Calculated properties

According to r²SCAN+SOC, Pt5Ni3Si8 in Pm has a density of states within about 0.4 eV of the Fermi level of 0.256 states/eV per atom.
According to SG4, B substituting for N in Zr6CN in P-31c (1 in 4) (remark: doubtful: it includes the strain energy of another functional's geometry) has a substitution energy of 3.5 eV.
At the PBEsol level, LaAs5 in P21/m shows a density of states within about 0.4 eV of the Fermi level of 0.215 states/eV per atom.
According to HSE06, ordered Sr2Al0.5Ga0.5Te4 in Pm has a computed band gap of 0.0 eV.
At the HISS level, the (100) surface of Ba2MgP2 in Cmc21 (6.6 Å film) shows a computed band gap of 0.8 eV.
According to PBEsol, a NaPdO6I(11-20) slab in P312 (10.3 Å film) has a surface energy of 1.4 J/m2.
According to optB88-vdW, a sheet of ordered Hf0.6Ti0.4SSe in Cm (2 layers) has a computed smallest direct gap of 0.184 eV.
According to r2SCAN, the (110) surface of Sb2OS2 in Cmc21 (11.1 Å film) has a computed smallest direct gap of 1.817 eV.
At the r²SCAN+rVV10 level, a neutral Cd vacancy in CdZn2O3 in Cc (36-atom cell, from the pure elements) (remark: doubtful: it includes the strain energy of another functional's geometry) shows a defect formation energy of 5.3 eV.
At the PET-OMat-S (machine-learned potential) level, ZrNbNiP in P21/m shows a shear modulus (Hill average) of 90.34 GPa, a Young's modulus (Hill average) of 229.8 GPa, a Poisson's ratio (Hill average) of 0.272, a longitudinal speed of sound in a polycrystal of 6.300 km/s, a transverse speed of sound in a polycrystal of 3.525 km/s and an elastic Debye temperature of 467.2 K.
At the PBEsol level, wurtzite GaP in P63mc shows a volume of 20 Å³/atom. As measured, GaP (F-43m) has a volume of 20.24 Å³/atom (diffraction).
At the r2SCAN level, a MoFe2Pt3(110) slab in P4/mmm (5.7 Å film) shows a surface energy of 2.5 J/m2.
According to AM05, Pt substituting for Ag (4-fold site) in Ag2SiS3 in P21/c (12.5% Pt) has a net spin moment of the cell of 1.001 μB and a largest spin moment on one atom of 0.393 μB.
At the SevenNet-0 (machine-learned potential) level, a Mo4Cr5(110) slab in I4/mmm (12.6 Å film) shows a surface energy of 2.7 J/m2.
At the r²SCAN+SOC level, a Cd dopant on a Mg site (13-fold site) in anticotunnite Mg2Si (1 in 32) (remark: doubtful: it includes the strain energy of another functional's geometry) shows a substitution energy of 0.7 eV.
At the r²SCAN+rVV10 level, a CoPd2Ni5(001) slab in Immm (15.0 Å film) (remark: doubtful: it includes the strain energy of another functional's geometry) shows a surface energy of 2.5 J/m2.
According to PBEsol, RbCoCl3 in P63/mmc has a density of states within about 0.4 eV of the Fermi level of 0.681 states/eV per atom, a spin polarisation near the Fermi level of -77.46 % and a largest spin moment on one atom of 2.456 μB. In experiments on RbCoCl3 (P63/mmc), the ordered moment is 3.19 μB (for Co, give or take 0.14, the moment's component along c, at 1.5 K, by neutron diffraction, on a powder).
At the HISS level, a Cd3Se2Te(100) slab in Imm2 (13.2 Å film) (remark: doubtful: it includes the strain energy of another functional's geometry) shows a surface energy of 0.3 J/m2.
According to PBEsol, a SrAl2Te4(100) slab in I422 (12.3 Å film) has a computed band gap of 1.8 eV.
According to MACE-MPA-0 (machine-learned potential), the neutral Mg self-interstitial in ordered Mg0.25Cd0.5Hg0.25Te in Pm (32-atom cell, from the pure elements) has a defect formation energy of -0.2 eV.
At the DD-r²SCANH level, CuAg2TaSSe3 in Cm shows a computed band gap of 2.9 eV.
At the PBEsol level, a beta-W(311) slab (5.1 Å film) shows a density of states within about 0.2 eV of the Fermi level of 1.073 states/eV per atom.
According to HSE06, K4Y2Sb2Se7I in Cm (close pair) (remark: doubtful: it includes the strain energy of another functional's geometry) has an interaction energy of the pair (negative for attraction) of -0.507 eV.
At the MACE-MPA-0 (machine-learned potential) level, Zr4FeGa in P4/mcc shows an elastic constant C44 of 29.98 GPa, a Poisson's ratio (Hill average) of 0.354, a longitudinal speed of sound in a polycrystal of 4.439 km/s, a transverse speed of sound in a polycrystal of 2.111 km/s and an elastic Debye temperature of 261.8 K.